Computed values

formula & symmetry & method & formation energy [eV atom⁻¹] & experiment \\
\hline
Pt2Al & Pnma & r2SCAN & -0.90 & Pt2Al (Pmma): formation enthalpy -264 kJ/mol (quoted from the de Boer 1988 and Pretorius 1991 compilations) \\